DFT results

Task: estimate the PET-OMat-S (machine-learned potential) result for BeCd3HgTe5 [P1].
Answer: volume 33.1 Å³/atom

Q: What does HISS+SOC give for TaNbSi3C5 [P3m1, #156] (at 3 GPa)?
A: The calculated band gap is 0.00 eV.

Task: estimate the r²SCAN+rVV10 result for ReNiPdSe6 [P312, #149] (on the lattice of MnNiPdSe6) (remark: without LO-TO splitting).
Answer: highest zone-center phonon 238 cm-1

Task: estimate the HSE06+D3(BJ) result for InTe [R-3m, #166].
Answer: calculated smallest direct gap 0.914 eV
When InTe (tetragonal TlSe-type, I4/mcm) is measured, the band gap is 0.4 eV (77 K, scanning tunnelling spectroscopy).